{"formula": "AgYBaTe3", "sg": "Cmcm, #63", "case": "Cs-on-Ba substitution (Cs_{Ba}), on 1 of 6 sublattice sites", "xc": "DFT-LDA", "remark": "doubtful: it includes the strain energy of another functional's geometry", "substitutional energy [eV]": 1.99}
{"formula": "Pd2CoFe", "sg": "I4/mmm, #139", "xc": "DFT (PBEsol)", "cell parameter a [Å]": 3.734, "lattice constant c [Å]": 7.435, "mass per unit volume [g/cm^3]": 10.50, "mean NN distance [Å]": 2.634, "closest atom–atom distance [Å]": 2.634}
{"formula": "SnRu2Er", "sg": "I4/mmm, #139", "xc": "HSE12s", "magnetic moment per atom [Bohr magnetons per atom]": 0.79}
{"formula": "NiPd3Se8", "sg": "C2/m, #12", "case": "Cl-on-Se substitution (Cl_{Se}) (site 2 of 3), on 1 of 24 sublattice sites", "xc": "r2SCAN+D3(BJ)", "cell parameter a [Å]": 9.847, "unit-cell parameter b [Å]": 7.384, "lattice constant c [Å]": 8.066, "mean distance between the dopant and its 3 nearest neighbours [Å]": 2.534, "volumetric strain based on volume per atom [%]": 0.353}
{"formula": "Ni4Co7Ru", "sg": "P3m1, #156", "xc": "r2SCAN-L", "remark": "doubtful: it includes the strain energy of another functional's geometry", "ΔHf [eV per atom]": 0.06}
{"formula": "GaZnIr2", "sg": "P4/mmm, #123", "case": "neutral Zn-on-Ga antisite (Zn_{Ga}), 32-atom host supercell, chemical potentials taken from the elemental phases", "xc": "DFT (PBEsol)", "ΔEf [eV]": 0.75}
{"formula": "In3N2P", "sg": "Cmc2_1, #36", "case": "Mg-on-In substitution (Mg_{In}) (site 3 of 3), on 1 of 12 sublattice sites", "xc": "r2SCAN meta-GGA", "cell parameter a [Å]": 3.628, "unit-cell parameter b [Å]": 19.91, "lattice constant c [Å]": 6.082, "mean distance between the dopant and its 2 nearest neighbours [Å]": 2.078, "volumetric strain based on volume per atom [%]": -1.296}
{"formula": "Zn6AuPt2", "sg": "C2/m, #12", "xc": "DFT (PBEsol)", "Debye characteristic temperature from elastic data [K]": 266.8}
{"formula": "ordered Cd0.25Hg0.75Se", "sg": "I-42m, #121", "case": "In-on-Cd substitution (In_{Cd}), on 1 of 4 sublattice sites", "xc": "DFT (PBEsol)", "substitutional energy [eV]": 0.28}
{"formula": "Rb2AsOF5 (100) surface", "sg": "I4mm, #107", "case": "8.9 Å thick film", "xc": "HSE06 hybrid DFT", "theoretical band gap Eg [eV]": 5.38}
{"formula": "TiGeO4", "sg": "Cm, #8", "case": "neutral Ti self-interstitial (Ti_{i}), 36-atom host supercell, chemical potentials taken from the elemental phases", "xc": "r2SCAN meta-GGA", "ΔEf [eV]": -0.51}
{"formula": "ScAuAg", "case": "(110) film, about 7 Å thick, with Cu for the outermost Ag", "xc": "DFT (PBEsol)", "mean NN distance [Å]": 2.744, "distance between the outermost atomic planes [Å]": 4.944, "nearest-neighbor distance between a substituted site and the rest of the film [Å]": 2.664}
{"formula": "SeS2", "sg": "P1, #1", "xc": "GW (G₀W₀@HSE06)", "theoretical largest energy gap near the Fermi level [eV]": 3.154, "theoretical E_gap (HOMO-LUMO) [eV]": 3.154}
{"formula": "ZnNiCoGe (110) surface", "sg": "F-43m, #216", "case": "6.0 Å thick film", "xc": "r2SCAN meta-GGA", "maximum local spin moment [μ_B]": 1.480}
{"formula": "Zr3Ti2Ag", "sg": "P4/mmm", "case": "(101) surface, 11.9 Å film", "xc": "HSE06 hybrid DFT", "work function [eV]": 3.54}
{"formula": "LuInI6", "sg": "C2", "xc": "DFT-LDA", "theoretical band gap Eg [eV]": 1.53}
{"formula": "Pt3Fe2Mo (101) surface", "sg": "P4/mmm, #123", "case": "10.5 Å thick film", "xc": "r2SCAN meta-GGA", "magnetic moment per atom [Bohr magnetons per atom]": 1.23}
{"formula": "In8Pt3PdZr4", "sg": "I4/mmm, #139", "xc": "PET-OMat-S (machine-learned potential)", "transverse acoustic velocity vT in polycrystalline form [km/s]": 1.852, "Debye characteristic temperature from elastic data [K]": 228.1}
{"formula": "InMnTi2 (110) surface", "sg": "P4/mmm, #123", "case": "8.5 Å thick film", "xc": "WC", "remark": "doubtful: it includes the strain energy of another functional's geometry", "E_surf [J/m²]": 1.94}
{"formula": "BaPt2In", "sg": "P63/mmc", "case": "(10-10) surface, 12.0 Å film", "xc": "MACE-MPA-0 (machine-learned potential)", "E_surf [J/m²]": 1.02}
{"formula": "Ta3Pd", "sg": "Pm-3n", "xc": "DFT (PBEsol)", "ΔHf [eV per atom]": -0.17}
{"formula": "SnSi2N4", "sg": "Cc, #9", "case": "C-on-N substitution (C_{N}) (site 2 of 4), on 1 of 16 sublattice sites", "xc": "r2SCAN meta-GGA", "total spin moment ms of the cell [μ_B]": 0.999, "maximum local spin moment [μ_B]": 0.399}
{"formula": "BaSe2O5", "sg": "C2/c", "xc": "rVV10", "theoretical direct gap Eg,dir [eV]": 2.973}
{"formula": "HfPd2Ag", "sg": "P4/mmm", "case": "(110) surface, 9.6 Å film", "xc": "N12", "work function [eV]": 4.05}
{"formula": "hcp In", "sg": "P63/mmc", "xc": "DFT-LDA", "theoretical band gap Eg [eV]": 0.00, "measured": "In (I4/mmm): band gap 0 eV (a metal, no gap)"}
{"formula": "Re3UO12", "sg": "Im-3m, #229", "xc": "MACE-MPA-0 (machine-learned potential)", "ΔHf [eV per atom]": -2.10}
{"formula": "Nb2VSe4", "sg": "C2/m", "case": "(010) surface, 3.4 Å film", "xc": "r2SCAN meta-GGA", "remark": "not the ground state", "work function [eV]": 4.50}
{"formula": "NbNaS6", "sg": "Cc, #9", "case": "neutral interstitial He (He_{i}), 32-atom host supercell", "xc": "DFT-LDA", "theoretical largest energy gap near the Fermi level [eV]": 1.619, "theoretical E_gap (HOMO-LUMO) [eV]": 1.619}
{"formula": "Ni6Cu3Sn2Sb", "sg": "P-3m1", "case": "(10-10) surface, 10.8 Å film", "xc": "optPBE-vdW", "work function [eV]": 4.76}
{"formula": "MnB2", "sg": "P6/mmm, #191", "case": "neutral vacancy on the B sublattice (V_{B}), 24-atom host supercell", "xc": "DFT (PBEsol)", "N(E) within ~0.4 eV of EF [states/eV per atom]": 0.342, "total spin moment ms of the cell [μ_B]": 0.000, "maximum local spin moment [μ_B]": 2.064}
{"formula": "W2VGeSi5 (010) surface", "sg": "Fmm2, #42", "case": "20.4 Å thick film", "xc": "DFT (PBEsol)", "theoretical band gap Eg [eV]": 0.00}
{"formula": "ordered In0.4Al0.6P (11-20) surface", "sg": "R3m, #160", "case": "6.0 Å thick film", "xc": "revTPSS", "ionization potential [eV]": 5.53}